BaYb2Se4 (Pnma): theory against experiment

Density
- measured: 6.86 g/cm³ (CaFe2O4 type, X-ray)
- calculated, r²SCAN+rVV10: 6.77 g/cm³

Volume
- measured: 27.47 Å³/atom (100 K, diffraction)
- calculated, r²SCAN+rVV10: 28.03 Å³/atom